DFT results

Compound; Space group; Method; Volume [Å³ per atom]; expt.
CdIn2SiAs4; I-42m; r2SCAN; 26.2; -
NaLa2RuO6; P21/c; r2SCAN; 13.3; volume 13.24 Å³/atom (diffraction)